orthorhombic MgBr2 in Ibam, nonmagnetic calculation | r2SCAN+rVV10 | volume 32 Å³ per atom
Fe2Co3RuGe2 in P-4m2 | r²SCAN | volume 12 Å³ per atom
triclinic (CNCl)2(C2Cl4) in P-1 | r2SCAN+rVV10 | volume 22 Å³ per atom
cubic Mg2IrGa in F-43m | r²SCAN | volume 16 Å³ per atom
orthorhombic Ac2S3 in Pnma | r2SCAN+rVV10 | volume 28 Å³ per atom
monoclinic K2TiS3 in C2/c, nonmagnetic calculation | GGA-PBE | volume 27 Å³ per atom
orthorhombic Na4P2S7 in Fmm2 | r2SCAN+rVV10 | volume 22 Å³ per atom
triclinic (H2SO4)2(N3S4)(HSO4) in P1 | r2SCAN+D4 | volume 15 Å³ per atom
monoclinic Zr5S9Cl2 in C2/m | r²SCAN | volume 25 Å³ per atom
cubic Cs2CuF6 in Fm-3m | GGA-PBE | volume 21 Å³ per atom [expt.: volume = 19.41 Å³/atom (diffraction)]
L12 Pt3Ga | r²SCAN | volume 15 Å³ per atom [expt.: Pt3Ga (P4/mbm): volume = 14.76 Å³/atom (diffraction)]
tetragonal CaCd4O5 in I4/m | r²SCAN | volume 13 Å³ per atom
rock-salt CsCl in Fm-3m | optB86b-vdW | volume 41 Å³ per atom [expt.: volume = 43.24 Å³/atom (diffraction)]
Li3TaS4 in P2/c | HSE | volume 17 Å³ per atom
trigonal Pb2ZnF6 in P-3m1 | PBE0 | volume 14 Å³ per atom
TaMoTe2Se2 in P-6m2 | r2SCAN+rVV10 | volume 24 Å³ per atom
orthorhombic CaPbEu2Se4 in Pmmm | r²SCAN | volume 29 Å³ per atom
VOBr2 in Imm2 | HSE06+D3 | volume 21 Å³ per atom
tetragonal Ru4Pt4Sb in I4_1/amd | r²SCAN | volume 16 Å³ per atom
trigonal PtZrS2 in P3m1 | r²SCAN | volume 20 Å³ per atom
cubic Fe2MoGa in Fm-3m | r²SCAN | volume 13 Å³ per atom
triclinic KSbSe2 in P-1 | HSEsol | volume 30 Å³ per atom [expt.: volume = 30.48 Å³/atom (diffraction)]
rhombohedral K5Ag2Se2Cl3 in R-3m | rev-vdW-DF2 | volume 29 Å³ per atom
orthorhombic Eu2RhIr in Amm2 | GGA-PBE | volume 25 Å³ per atom
tetragonal NiPuO2(OH)4·2H2O in I4 | r2SCAN+rVV10 | volume 8 Å³ per atom
cubic VCrIr6 in Fm-3m | GGA-PBEsol | volume 14 Å³ per atom
tetragonal Hf2MnIr in P4/mmm | r²SCAN | volume 16 Å³ per atom
monoclinic K2Tl2Al3F13 in P2_1/c | r2SCAN+rVV10 | volume 14 Å³ per atom
Li3Ni2Mn3O8 in C2/m | r2SCAN+rVV10 | volume 9 Å³ per atom
orthorhombic Mn3Fe2O2F8 in Pbcn | r2SCAN+U | volume 12 Å³ per atom
trigonal Na2ThN2 in P-3m1 | r²SCAN | volume 16 Å³ per atom
tetragonal BaZnSb2 in I4/mmm | GGA-PBE | volume 31 Å³ per atom